According to DD-RSH-CAM, KBiSTe [R3m] has a computed E_g of 2.12 eV.
According to HSE06 hybrid DFT, K2ZnSe2 [Ibam] has a computed E_g of 3.14 eV. In the lab, it shows a band gap of 3.4 eV (powder, diffuse reflectance).